Relaxed structures from a DFT study of Bi on Mo's site in MoSe2 (P63/mmc)

They can include metastable forms and reference structures, such as a clean host or a free molecule. Learned potentials proposed many of the starting structures, and made any amorphous part.

A periodic cell (BiMo37Se76, atomic moments summing to 0.9 μB), relaxed in r2SCAN+rVV10 with forces of up to 0.11 eV/Å left:
114
Lattice="-11.5687 -8.5875 0 -13.2214 5.725 0 -6.6107 0 -13.0926" pbc="T T T"
Se -24.742 -4.762 -11.483
Se -14.876 -4.76 -11.469
Se -18.205 -4.465 -11.535
Se -29.503 -2.054 -11.539
Se -10.004 -1.954 -11.507
Se -26.352 -1.919 -11.491
Se -23.1 -1.89 -11.486
Se -13.248 -1.916 -11.483
Se -19.853 -1.76 -11.5
Se -16.513 -1.812 -11.493
Se -8.483 0.846 -11.506
Se -24.802 0.944 -11.483
Se -11.66 0.932 -11.506
Se -21.496 1.017 -11.485
Se -18.181 1.015 -11.484
Se -14.868 0.964 -11.495
Se -16.426 3.762 -11.502
Se -21.446 -4.767 -11.445
Se -19.83 3.88 -11.444
Mo -14.742 -6.681 -9.819
Bi -18.075 -6.608 -9.821
Mo -26.384 -3.829 -9.818
Mo -23.106 -3.796 -9.818
Mo -13.227 -3.818 -9.818
Mo -16.479 -3.684 -9.818
Mo -19.839 -3.616 -9.819
Mo -24.743 -0.959 -9.818
Mo -11.615 -0.964 -9.819
Mo -8.406 -1.029 -9.819
Mo -21.49 -0.873 -9.818
Mo -18.181 -0.873 -9.818
Mo -14.872 -0.914 -9.818
Mo -23.174 1.911 -9.818
Mo -16.493 1.905 -9.818
Mo -13.242 1.914 -9.818
Mo -10.063 1.857 -9.819
Mo -19.837 1.953 -9.818
Mo -18.024 4.695 -9.818
Se -21.445 -4.767 -8.192
Se -14.876 -4.76 -8.168
Se -11.581 -4.781 -8.153
Se -23.1 -1.89 -8.151
Se -13.248 -1.916 -8.154
Se -21.496 1.017 -8.151
Se -18.181 1.015 -8.153
Se -13.173 3.826 -8.153
Se -19.83 3.88 -8.194
Se -16.283 -7.779 -8.099
Se -18.206 -4.466 -8.103
Se -10.004 -1.954 -8.13
Se -26.353 -1.919 -8.146
Se -19.853 -1.76 -8.137
Se -16.514 -1.812 -8.144
Se -8.482 0.847 -8.133
Se -11.66 0.932 -8.132
Se -14.868 0.964 -8.142
Se -16.426 3.762 -8.135
Se -18.177 -6.679 -4.946
Se -14.865 -6.678 -4.93
Se -11.566 -6.679 -4.919
Se -23.137 -3.813 -4.928
Se -19.834 -3.811 -4.936
Se -16.521 -3.814 -4.935
Se -13.217 -3.818 -4.927
Se -9.918 -3.819 -4.927
Se -21.487 -0.953 -4.926
Se -18.178 -0.953 -4.933
Se -14.871 -0.953 -4.931
Se -11.569 -0.954 -4.931
Se -8.265 -0.959 -4.939
Se -4.954 -0.959 -4.935
Se -19.833 1.908 -4.934
Se -16.525 1.908 -4.931
Se -13.222 1.912 -4.93
Se -9.92 1.91 -4.938
Se -14.871 4.774 -4.927
Mo -13.22 -7.634 -3.263
Mo -21.483 -4.771 -3.275
Mo -18.178 -4.769 -3.282
Mo -14.873 -4.77 -3.271
Mo -11.568 -4.77 -3.262
Mo -8.262 -4.769 -3.27
Mo -23.135 -1.909 -3.262
Mo -19.83 -1.907 -3.272
Mo -16.525 -1.907 -3.274
Mo -13.221 -1.907 -3.271
Mo -9.916 -1.907 -3.273
Mo -6.61 -1.909 -3.276
Mo -18.179 0.955 -3.274
Mo -14.873 0.955 -3.271
Mo -11.569 0.955 -3.273
Mo -8.263 0.954 -3.285
Mo -4.956 0.954 -3.281
Mo -16.525 3.816 -3.272
Mo -13.22 3.818 -3.269
Se -14.88 -6.679 -1.612
Se -11.568 -6.679 -1.598
Se -23.132 -3.822 -1.61
Se -19.828 -3.818 -1.617
Se -16.528 -3.817 -1.616
Se -13.225 -3.813 -1.609
Se -9.911 -3.812 -1.609
Se -6.608 -3.814 -1.613
Se -21.478 -0.952 -1.609
Se -18.177 -0.953 -1.614
Se -14.875 -0.953 -1.613
Se -11.567 -0.952 -1.613
Se -8.261 -0.95 -1.62
Se -4.959 -0.952 -1.618
Se -16.527 1.908 -1.613
Se -13.22 1.909 -1.611
Se -9.912 1.906 -1.62
Se -6.611 1.909 -1.626
Se -14.875 4.767 -1.607

A periodic cell (BiMo17Se36, charge +1, net moment 2 μB), relaxed in HSE06:
54
Lattice="9.916 0 0 4.958 8.5875 0 0 0 13.0926" pbc="T T T"
Se 1.851 0.812 1.579
Se 8.082 0.847 1.585
Se 4.967 0.933 1.569
Se 9.894 4.068 1.577
Se 8.301 6.707 1.565
Se 11.551 6.707 1.569
Se 3.28 3.804 1.659
Se 6.619 3.816 1.653
Se 4.959 6.682 1.652
Mo 3.424 1.851 3.271
Mo 6.496 1.869 3.27
Bi 9.956 1.942 3.269
Mo 4.949 4.763 3.27
Mo 8.233 4.906 3.269
Mo 11.578 4.907 3.269
Mo 6.705 7.539 3.27
Mo 9.926 7.645 3.27
Mo 13.134 7.552 3.27
Se 3.28 3.804 4.881
Se 6.62 3.815 4.886
Se 4.959 6.681 4.888
Se 1.851 0.811 4.961
Se 8.082 0.847 4.954
Se 4.969 0.932 4.972
Se 9.895 4.066 4.962
Se 8.302 6.705 4.975
Se 11.552 6.705 4.97
Se 3.306 1.907 8.182
Se 6.61 1.907 8.181
Se 9.916 1.907 8.18
Se 4.956 4.769 8.181
Se 8.262 4.77 8.182
Se 11.569 4.77 8.181
Se 6.609 7.632 8.184
Se 9.917 7.635 8.183
Se 13.221 7.633 8.181
Mo 1.657 0.958 9.817
Mo 4.963 0.959 9.816
Mo 8.268 0.958 9.816
Mo 3.308 3.82 9.816
Mo 6.613 3.82 9.816
Mo 9.92 3.821 9.815
Mo 4.961 6.682 9.816
Mo 8.267 6.683 9.816
Mo 11.574 6.683 9.816
Se 8.262 4.771 11.448
Se 11.568 4.772 11.45
Se 6.609 7.633 11.45
Se 9.917 7.634 11.449
Se 3.305 1.908 11.451
Se 6.611 1.908 11.451
Se 9.915 1.909 11.452
Se 4.956 4.77 11.451
Se 13.22 7.633 11.451

A periodic cell (BiMo17Se36, net moment 1 μB), relaxed in HSE06:
54
Lattice="9.916 0 0 4.958 8.5875 0 0 0 13.0926" pbc="T T T"
Se 1.848 0.778 1.541
Se 4.935 0.94 1.586
Se 8.093 0.862 1.623
Se 3.29 3.815 1.641
Se 9.86 4.073 1.556
Se 8.298 6.702 1.593
Se 11.54 6.677 1.581
Se 6.616 3.815 1.66
Se 4.953 6.692 1.664
Mo 3.373 1.896 3.271
Mo 6.482 1.863 3.271
Bi 10.067 1.99 3.269
Mo 4.946 4.763 3.271
Mo 11.588 4.848 3.271
Mo 8.247 4.891 3.272
Mo 6.708 7.562 3.271
Mo 9.916 7.633 3.271
Mo 13.11 7.55 3.272
Se 8.094 0.862 4.919
Se 3.29 3.814 4.901
Se 6.616 3.814 4.883
Se 4.954 6.691 4.88
Se 8.298 6.702 4.95
Se 1.849 0.777 4.999
Se 4.935 0.939 4.957
Se 9.86 4.069 4.987
Se 11.54 6.677 4.961
Se 3.304 1.908 8.182
Se 6.608 1.906 8.179
Se 9.914 1.907 8.179
Se 4.956 4.77 8.178
Se 8.26 4.77 8.181
Se 11.567 4.77 8.181
Se 6.607 7.63 8.182
Se 9.914 7.634 8.181
Se 13.219 7.633 8.179
Mo 1.655 0.957 9.816
Mo 4.96 0.958 9.816
Mo 8.265 0.957 9.816
Mo 3.308 3.821 9.816
Mo 6.611 3.819 9.815
Mo 9.918 3.82 9.816
Mo 4.958 6.681 9.816
Mo 8.265 6.682 9.816
Mo 11.571 6.683 9.815
Se 8.259 4.77 11.449
Se 3.303 1.909 11.451
Se 6.609 1.907 11.453
Se 9.913 1.908 11.453
Se 4.957 4.77 11.453
Se 11.567 4.771 11.45
Se 6.608 7.631 11.45
Se 9.915 7.633 11.451
Se 13.218 7.633 11.453

A periodic cell (BiMo17Se36, charge -1), relaxed in HSE06:
54
Lattice="9.916 0 0 4.958 8.5875 0 0 0 13.0926" pbc="T T T"
Se 1.869 0.773 1.531
Se 9.872 4.099 1.538
Se 4.958 0.949 1.587
Se 8.138 0.88 1.648
Se 3.287 3.808 1.649
Se 8.308 6.71 1.602
Se 11.562 6.69 1.594
Se 6.627 3.823 1.666
Se 4.969 6.68 1.664
Mo 3.389 1.881 3.272
Mo 6.514 1.873 3.272
Bi 10.126 2.029 3.273
Mo 4.947 4.758 3.273
Mo 8.255 4.893 3.274
Mo 11.584 4.857 3.273
Mo 6.703 7.558 3.272
Mo 9.926 7.645 3.273
Mo 13.152 7.567 3.273
Se 8.138 0.879 4.897
Se 3.287 3.808 4.896
Se 6.627 3.822 4.879
Se 4.97 6.68 4.882
Se 8.308 6.71 4.943
Se 1.871 0.772 5.012
Se 4.958 0.948 4.958
Se 9.872 4.096 5.01
Se 11.563 6.69 4.951
Se 3.317 1.915 8.182
Se 6.621 1.912 8.18
Se 9.926 1.914 8.181
Se 4.967 4.776 8.179
Se 8.27 4.777 8.183
Se 11.579 4.777 8.182
Se 6.618 7.636 8.184
Se 9.926 7.641 8.181
Se 13.23 7.641 8.179
Mo 1.667 0.963 9.819
Mo 4.972 0.965 9.82
Mo 8.277 0.963 9.819
Mo 3.319 3.826 9.819
Mo 6.622 3.824 9.819
Mo 9.929 3.828 9.819
Mo 4.969 6.687 9.819
Mo 8.276 6.689 9.819
Mo 11.583 6.689 9.818
Se 3.315 1.914 11.456
Se 6.621 1.912 11.458
Se 9.926 1.915 11.456
Se 4.968 4.776 11.458
Se 8.269 4.777 11.453
Se 11.58 4.778 11.455
Se 6.619 7.637 11.455
Se 9.928 7.639 11.456
Se 13.23 7.64 11.457

A periodic cell (BiMo17Se36, charge -2, net moment 1 μB), relaxed in HSE06:
54
Lattice="9.916 0 0 4.958 8.5875 0 0 0 13.0926" pbc="T T T"
Se 1.875 0.802 1.494
Se 9.899 4.088 1.505
Se 4.958 0.95 1.591
Se 8.099 0.86 1.588
Se 8.303 6.708 1.61
Se 11.564 6.691 1.599
Se 3.291 3.81 1.655
Se 6.632 3.821 1.665
Se 4.969 6.689 1.666
Mo 3.386 1.879 3.272
Mo 6.516 1.88 3.271
Bi 10.062 1.987 3.272
Mo 4.953 4.762 3.273
Mo 8.267 4.879 3.273
Mo 11.582 4.854 3.273
Mo 6.699 7.576 3.273
Mo 9.933 7.649 3.273
Mo 13.157 7.567 3.274
Se 3.291 3.81 4.89
Se 6.633 3.82 4.879
Se 4.97 6.688 4.882
Se 8.304 6.706 4.936
Se 11.564 6.688 4.947
Se 1.878 0.801 5.049
Se 4.96 0.949 4.954
Se 8.1 0.859 4.957
Se 9.898 4.085 5.042
Se 3.318 1.916 8.181
Se 6.621 1.913 8.18
Se 9.927 1.916 8.179
Se 4.969 4.778 8.176
Se 8.272 4.778 8.181
Se 11.58 4.777 8.18
Se 6.618 7.636 8.181
Se 9.926 7.642 8.179
Se 13.233 7.642 8.178
Mo 1.668 0.963 9.818
Mo 4.973 0.965 9.821
Mo 8.279 0.965 9.819
Mo 3.322 3.827 9.819
Mo 6.623 3.826 9.818
Mo 9.93 3.829 9.819
Mo 4.971 6.687 9.819
Mo 8.276 6.689 9.819
Mo 11.584 6.689 9.816
Se 3.316 1.915 11.458
Se 6.623 1.913 11.46
Se 9.928 1.915 11.459
Se 4.97 4.776 11.462
Se 8.269 4.777 11.456
Se 11.582 4.779 11.456
Se 6.62 7.638 11.456
Se 9.928 7.638 11.458
Se 13.231 7.64 11.458

A periodic cell (BiMo17Se36, charge -3), relaxed in HSE06:
54
Lattice="9.916 0 0 4.958 8.5875 0 0 0 13.0926" pbc="T T T"
Se 1.85 0.831 1.506
Se 8.047 0.827 1.467
Se 9.912 4.053 1.51
Se 4.966 0.944 1.579
Se 3.281 3.803 1.647
Se 6.621 3.818 1.648
Se 8.282 6.694 1.614
Se 11.564 6.7 1.59
Se 4.963 6.682 1.653
Mo 3.393 1.87 3.261
Mo 6.521 1.886 3.258
Bi 9.892 1.892 3.263
Mo 4.945 4.758 3.261
Mo 8.257 4.845 3.26
Mo 11.575 4.861 3.261
Mo 6.668 7.585 3.263
Mo 9.927 7.645 3.261
Mo 13.163 7.567 3.265
Se 4.971 0.942 4.941
Se 3.281 3.804 4.876
Se 6.623 3.816 4.869
Se 4.964 6.68 4.875
Se 8.284 6.692 4.908
Se 11.562 6.694 4.934
Se 1.856 0.829 5.018
Se 9.911 4.049 5.013
Se 8.046 0.825 5.057
Se 3.309 1.908 8.163
Se 6.612 1.907 8.162
Se 9.918 1.911 8.159
Se 4.959 4.773 8.154
Se 8.262 4.77 8.163
Se 11.57 4.771 8.162
Se 6.607 7.629 8.161
Se 9.916 7.636 8.161
Se 13.225 7.636 8.158
Mo 1.658 0.956 9.8
Mo 4.964 0.959 9.805
Mo 8.271 0.959 9.802
Mo 3.314 3.821 9.802
Mo 6.61 3.82 9.801
Mo 9.92 3.822 9.804
Mo 4.961 6.678 9.804
Mo 8.266 6.682 9.802
Mo 11.576 6.683 9.799
Se 3.306 1.907 11.444
Se 6.615 1.908 11.445
Se 9.919 1.908 11.445
Se 8.259 4.77 11.442
Se 11.572 4.773 11.441
Se 6.61 7.633 11.442
Se 9.919 7.631 11.444
Se 13.222 7.633 11.442
Se 4.961 4.769 11.45

A periodic cell (BiMo17Se36, charge -1, net moment 2 μB), relaxed in HSE06:
54
Lattice="9.916 0 0 4.958 8.5875 0 0 0 13.0926" pbc="T T T"
Se 1.858 0.795 1.515
Se 9.883 4.075 1.523
Se 8.072 0.843 1.562
Se 4.945 0.943 1.589
Se 3.297 3.816 1.644
Se 8.298 6.703 1.605
Se 11.549 6.681 1.59
Se 6.628 3.817 1.659
Se 4.963 6.696 1.663
Mo 3.375 1.897 3.27
Mo 6.497 1.872 3.269
Bi 10.021 1.968 3.27
Mo 4.953 4.767 3.27
Mo 11.591 4.841 3.27
Mo 8.264 4.877 3.269
Mo 6.703 7.58 3.27
Mo 9.925 7.641 3.27
Mo 13.128 7.555 3.271
Se 4.947 0.942 4.95
Se 3.298 3.816 4.896
Se 6.628 3.816 4.879
Se 4.963 6.695 4.879
Se 8.299 6.701 4.935
Se 1.861 0.794 5.024
Se 8.072 0.844 4.978
Se 9.882 4.073 5.018
Se 11.549 6.68 4.95
Se 3.305 1.909 8.181
Se 6.609 1.907 8.178
Se 9.914 1.908 8.177
Se 4.957 4.771 8.175
Se 8.26 4.77 8.18
Se 11.568 4.77 8.18
Se 6.607 7.63 8.18
Se 9.914 7.634 8.179
Se 13.22 7.633 8.178
Mo 1.655 0.957 9.816
Mo 4.961 0.958 9.817
Mo 8.266 0.957 9.816
Mo 3.31 3.821 9.816
Mo 6.611 3.819 9.815
Mo 9.918 3.82 9.816
Mo 4.959 6.68 9.816
Mo 8.265 6.682 9.816
Mo 11.572 6.683 9.814
Se 3.304 1.909 11.452
Se 6.61 1.907 11.454
Se 9.914 1.907 11.454
Se 4.958 4.77 11.456
Se 8.258 4.77 11.451
Se 11.569 4.771 11.451
Se 6.608 7.631 11.451
Se 9.915 7.631 11.452
Se 13.219 7.633 11.453

A periodic cell (BiMo17Se36, net moment 3 μB), relaxed in HSE06:
54
Lattice="9.916 0 0 4.958 8.5875 0 0 0 13.0926" pbc="T T T"
Se 1.861 0.82 1.545
Se 8.057 0.834 1.538
Se 9.906 4.07 1.546
Se 4.966 0.934 1.578
Se 8.296 6.703 1.578
Se 11.552 6.705 1.58
Se 3.285 3.808 1.658
Se 6.623 3.816 1.655
Se 4.961 6.688 1.655
Mo 3.413 1.86 3.27
Mo 6.504 1.873 3.269
Bi 9.933 1.925 3.271
Mo 4.952 4.766 3.27
Mo 8.242 4.891 3.27
Mo 11.578 4.891 3.27
Mo 6.699 7.553 3.27
Mo 9.925 7.644 3.27
Mo 13.139 7.558 3.271
Se 3.285 3.807 4.882
Se 6.624 3.815 4.884
Se 4.961 6.688 4.886
Se 1.863 0.819 4.995
Se 8.057 0.834 5.002
Se 4.968 0.933 4.961
Se 9.906 4.069 4.995
Se 8.297 6.701 4.962
Se 11.551 6.703 4.96
Se 3.306 1.909 8.181
Se 6.61 1.909 8.181
Se 9.916 1.909 8.179
Se 4.957 4.771 8.177
Se 8.261 4.771 8.181
Se 11.57 4.771 8.18
Se 6.609 7.632 8.182
Se 9.916 7.635 8.182
Se 13.223 7.633 8.18
Mo 1.657 0.958 9.816
Mo 4.963 0.959 9.817
Mo 8.269 0.959 9.816
Mo 3.311 3.821 9.816
Mo 6.612 3.821 9.815
Mo 9.92 3.821 9.816
Mo 4.961 6.68 9.816
Mo 8.267 6.683 9.816
Mo 11.574 6.683 9.815
Se 8.261 4.77 11.45
Se 11.57 4.772 11.45
Se 3.306 1.909 11.452
Se 6.612 1.909 11.452
Se 9.916 1.909 11.453
Se 4.957 4.77 11.454
Se 6.609 7.632 11.451
Se 9.917 7.633 11.45
Se 13.222 7.633 11.451

A periodic cell (BiMo17Se36, charge +1, net moment 2 μB), relaxed in DD-RSH-CAM:
54
Lattice="9.916 0 0 4.958 8.5875 0 0 0 13.0926" pbc="T T T"
Se 1.854 0.81 1.573
Se 8.079 0.845 1.579
Se 4.968 0.933 1.566
Se 9.894 4.072 1.571
Se 4.959 6.682 1.65
Se 8.301 6.708 1.563
Se 11.552 6.708 1.567
Se 3.28 3.804 1.659
Se 6.619 3.815 1.651
Mo 3.426 1.85 3.271
Mo 6.496 1.869 3.27
Bi 9.957 1.943 3.269
Mo 4.95 4.764 3.27
Mo 8.232 4.906 3.269
Mo 11.578 4.909 3.269
Mo 6.703 7.538 3.27
Mo 9.926 7.645 3.27
Mo 13.135 7.552 3.27
Se 3.28 3.804 4.881
Se 6.619 3.815 4.888
Se 4.959 6.681 4.891
Se 1.854 0.809 4.967
Se 8.08 0.845 4.96
Se 4.969 0.932 4.974
Se 9.895 4.07 4.968
Se 8.302 6.705 4.976
Se 11.552 6.705 4.972
Se 3.305 1.906 8.181
Se 6.61 1.906 8.181
Se 9.916 1.907 8.179
Se 4.956 4.768 8.18
Se 8.262 4.769 8.181
Se 11.569 4.77 8.18
Se 6.609 7.632 8.183
Se 9.917 7.634 8.183
Se 13.221 7.633 8.181
Mo 1.657 0.958 9.817
Mo 4.963 0.959 9.816
Mo 8.268 0.958 9.816
Mo 3.309 3.82 9.816
Mo 6.613 3.82 9.816
Mo 9.92 3.821 9.815
Mo 4.961 6.682 9.816
Mo 8.267 6.683 9.816
Mo 11.574 6.683 9.816
Se 8.261 4.771 11.449
Se 9.917 7.634 11.449
Se 3.304 1.908 11.452
Se 6.611 1.908 11.452
Se 9.915 1.909 11.453
Se 4.955 4.77 11.452
Se 11.567 4.772 11.451
Se 6.609 7.633 11.451
Se 13.22 7.634 11.451

A periodic cell (BiMo17Se36, net moment 1 μB), relaxed in DD-RSH-CAM:
54
Lattice="9.916 0 0 4.958 8.5875 0 0 0 13.0926" pbc="T T T"
Se 1.851 0.777 1.536
Se 4.937 0.94 1.584
Se 8.092 0.861 1.617
Se 3.29 3.815 1.642
Se 9.86 4.074 1.552
Se 8.298 6.702 1.59
Se 11.541 6.679 1.58
Se 6.615 3.815 1.657
Se 4.952 6.692 1.661
Mo 3.374 1.894 3.271
Mo 6.483 1.866 3.271
Bi 10.066 1.988 3.269
Mo 4.947 4.765 3.271
Mo 11.586 4.85 3.271
Mo 8.243 4.89 3.272
Mo 6.707 7.559 3.271
Mo 9.915 7.633 3.271
Mo 13.112 7.55 3.272
Se 8.093 0.861 4.924
Se 3.289 3.814 4.9
Se 6.615 3.813 4.885
Se 4.953 6.691 4.883
Se 1.852 0.777 5.004
Se 4.937 0.939 4.958
Se 9.86 4.07 4.99
Se 8.299 6.702 4.952
Se 11.541 6.678 4.963
Se 3.304 1.908 8.181
Se 6.608 1.905 8.178
Se 9.913 1.907 8.178
Se 4.956 4.77 8.177
Se 8.26 4.77 8.18
Se 11.567 4.769 8.18
Se 6.607 7.63 8.182
Se 9.914 7.634 8.18
Se 13.218 7.633 8.178
Mo 1.655 0.957 9.816
Mo 4.96 0.959 9.816
Mo 8.265 0.957 9.816
Mo 3.308 3.821 9.816
Mo 6.611 3.819 9.815
Mo 9.918 3.821 9.816
Mo 4.958 6.682 9.816
Mo 8.265 6.683 9.816
Mo 11.572 6.683 9.816
Se 8.258 4.77 11.45
Se 3.303 1.909 11.452
Se 6.609 1.906 11.454
Se 9.913 1.908 11.454
Se 4.956 4.77 11.454
Se 11.567 4.771 11.451
Se 6.607 7.631 11.451
Se 9.915 7.633 11.451
Se 13.218 7.633 11.454

A periodic cell (BiMo17Se36, charge -1), relaxed in DD-RSH-CAM:
54
Lattice="9.916 0 0 4.958 8.5875 0 0 0 13.0926" pbc="T T T"
Se 1.871 0.773 1.527
Se 9.873 4.102 1.534
Se 4.96 0.949 1.584
Se 8.137 0.88 1.645
Se 3.285 3.807 1.649
Se 8.308 6.709 1.603
Se 11.563 6.692 1.591
Se 6.626 3.823 1.665
Se 4.969 6.679 1.664
Mo 3.391 1.878 3.272
Mo 6.513 1.874 3.272
Bi 10.125 2.028 3.273
Mo 4.946 4.757 3.273
Mo 8.255 4.89 3.274
Mo 11.583 4.861 3.273
Mo 6.701 7.56 3.272
Mo 9.926 7.645 3.273
Mo 13.152 7.566 3.273
Se 8.138 0.879 4.9
Se 3.285 3.807 4.896
Se 6.626 3.822 4.88
Se 4.969 6.679 4.883
Se 8.308 6.709 4.943
Se 1.874 0.771 5.016
Se 4.96 0.948 4.961
Se 9.872 4.098 5.014
Se 11.563 6.692 4.954
Se 3.317 1.914 8.182
Se 6.621 1.911 8.179
Se 9.926 1.914 8.18
Se 4.967 4.776 8.178
Se 8.27 4.777 8.182
Se 11.579 4.777 8.181
Se 6.618 7.636 8.183
Se 9.926 7.641 8.181
Se 13.23 7.641 8.178
Mo 1.667 0.963 9.819
Mo 4.972 0.965 9.82
Mo 8.277 0.964 9.819
Mo 3.319 3.826 9.819
Mo 6.622 3.824 9.818
Mo 9.93 3.828 9.819
Mo 4.969 6.687 9.819
Mo 8.276 6.689 9.819
Mo 11.584 6.689 9.818
Se 3.315 1.914 11.457
Se 6.621 1.912 11.459
Se 9.926 1.915 11.457
Se 4.968 4.776 11.459
Se 8.269 4.777 11.454
Se 11.58 4.778 11.455
Se 6.619 7.637 11.455
Se 9.927 7.639 11.457
Se 13.23 7.64 11.458

A periodic cell (BiMo17Se36, charge -2, net moment 1 μB), relaxed in DD-RSH-CAM with forces of up to 0.10 eV/Å left:
54
Lattice="9.916 0 0 4.958 8.5875 0 0 0 13.0926" pbc="T T T"
Se 1.878 0.802 1.489
Se 9.899 4.091 1.502
Se 4.958 0.948 1.587
Se 8.097 0.861 1.584
Se 8.304 6.71 1.608
Se 11.565 6.692 1.595
Se 3.289 3.809 1.656
Se 6.633 3.821 1.665
Se 4.969 6.688 1.666
Mo 3.388 1.874 3.273
Mo 6.513 1.876 3.271
Bi 10.063 1.983 3.273
Mo 4.952 4.76 3.273
Mo 8.269 4.881 3.273
Mo 11.58 4.858 3.273
Mo 6.7 7.578 3.273
Mo 9.934 7.65 3.273
Mo 13.157 7.567 3.275
Se 3.289 3.809 4.889
Se 6.634 3.819 4.878
Se 4.97 6.687 4.883
Se 8.305 6.708 4.938
Se 4.96 0.947 4.958
Se 8.097 0.86 4.962
Se 9.898 4.087 5.044
Se 11.565 6.69 4.951
Se 1.882 0.8 5.056
Se 3.318 1.916 8.18
Se 6.621 1.913 8.179
Se 9.927 1.916 8.178
Se 4.969 4.778 8.174
Se 8.271 4.777 8.181
Se 11.58 4.777 8.179
Se 6.618 7.636 8.18
Se 9.925 7.643 8.178
Se 13.233 7.642 8.177
Mo 1.668 0.963 9.818
Mo 4.973 0.966 9.821
Mo 8.279 0.965 9.819
Mo 3.322 3.828 9.819
Mo 6.622 3.826 9.818
Mo 9.93 3.829 9.82
Mo 4.971 6.687 9.819
Mo 8.276 6.689 9.819
Mo 11.585 6.69 9.816
Se 3.316 1.915 11.459
Se 6.623 1.913 11.461
Se 9.928 1.915 11.46
Se 4.97 4.776 11.463
Se 8.269 4.777 11.456
Se 11.582 4.779 11.456
Se 6.62 7.638 11.456
Se 9.928 7.638 11.459
Se 13.231 7.64 11.458

A periodic cell (BiMo17Se36, charge -3), relaxed in DD-RSH-CAM:
54
Lattice="9.916 0 0 4.958 8.5875 0 0 0 13.0926" pbc="T T T"
Se 1.853 0.83 1.502
Se 8.043 0.825 1.463
Se 9.912 4.058 1.508
Se 4.967 0.943 1.576
Se 3.28 3.802 1.647
Se 6.622 3.817 1.649
Se 8.283 6.695 1.612
Se 11.564 6.701 1.587
Se 4.963 6.683 1.655
Mo 3.395 1.866 3.261
Mo 6.52 1.884 3.258
Bi 9.891 1.892 3.263
Mo 4.943 4.757 3.261
Mo 8.26 4.847 3.26
Mo 11.573 4.864 3.261
Mo 6.671 7.586 3.263
Mo 9.928 7.645 3.261
Mo 13.161 7.567 3.265
Se 4.972 0.941 4.944
Se 3.279 3.803 4.876
Se 6.624 3.815 4.868
Se 4.963 6.68 4.874
Se 8.285 6.692 4.91
Se 11.562 6.695 4.937
Se 1.86 0.827 5.021
Se 9.911 4.053 5.015
Se 8.042 0.823 5.061
Se 3.309 1.908 8.162
Se 6.612 1.907 8.161
Se 9.917 1.911 8.158
Se 4.96 4.773 8.152
Se 8.262 4.77 8.162
Se 11.57 4.771 8.161
Se 6.607 7.628 8.161
Se 9.915 7.636 8.16
Se 13.225 7.636 8.157
Mo 1.658 0.956 9.799
Mo 4.964 0.959 9.806
Mo 8.271 0.959 9.802
Mo 3.314 3.822 9.802
Mo 6.61 3.82 9.8
Mo 9.92 3.822 9.805
Mo 4.961 6.677 9.804
Mo 8.266 6.682 9.802
Mo 11.576 6.683 9.799
Se 3.305 1.907 11.444
Se 6.615 1.908 11.447
Se 9.919 1.907 11.446
Se 8.258 4.77 11.443
Se 11.572 4.773 11.441
Se 6.609 7.632 11.443
Se 9.919 7.63 11.444
Se 13.222 7.633 11.443
Se 4.961 4.769 11.452

A periodic cell (BiMo17Se36, charge -1, net moment 2 μB), relaxed in DD-RSH-CAM:
54
Lattice="9.916 0 0 4.958 8.5875 0 0 0 13.0926" pbc="T T T"
Se 1.861 0.793 1.51
Se 9.883 4.079 1.519
Se 8.07 0.842 1.558
Se 4.946 0.943 1.588
Se 3.297 3.815 1.643
Se 8.299 6.703 1.602
Se 11.549 6.682 1.589
Se 6.628 3.817 1.658
Se 4.962 6.697 1.662
Mo 3.376 1.895 3.27
Mo 6.496 1.872 3.269
Bi 10.021 1.967 3.27
Mo 4.954 4.768 3.27
Mo 11.589 4.842 3.27
Mo 8.264 4.878 3.269
Mo 6.704 7.579 3.27
Mo 9.925 7.641 3.27
Mo 13.127 7.555 3.271
Se 3.297 3.815 4.896
Se 6.628 3.815 4.88
Se 4.963 6.696 4.88
Se 8.3 6.702 4.938
Se 1.864 0.792 5.029
Se 8.07 0.843 4.982
Se 4.947 0.942 4.951
Se 9.882 4.076 5.022
Se 11.549 6.68 4.952
Se 3.305 1.909 8.18
Se 6.609 1.906 8.178
Se 9.914 1.908 8.177
Se 4.957 4.771 8.174
Se 8.26 4.77 8.179
Se 11.568 4.77 8.179
Se 6.606 7.63 8.18
Se 9.913 7.634 8.178
Se 13.22 7.633 8.177
Mo 1.655 0.957 9.816
Mo 4.961 0.958 9.817
Mo 8.266 0.957 9.816
Mo 3.31 3.821 9.816
Mo 6.611 3.819 9.815
Mo 9.918 3.821 9.816
Mo 4.959 6.68 9.817
Mo 8.265 6.682 9.816
Mo 11.572 6.683 9.814
Se 3.304 1.909 11.453
Se 6.61 1.907 11.455
Se 9.914 1.907 11.455
Se 4.958 4.77 11.457
Se 8.258 4.769 11.452
Se 11.569 4.771 11.451
Se 6.608 7.631 11.452
Se 9.915 7.631 11.453
Se 13.219 7.633 11.454
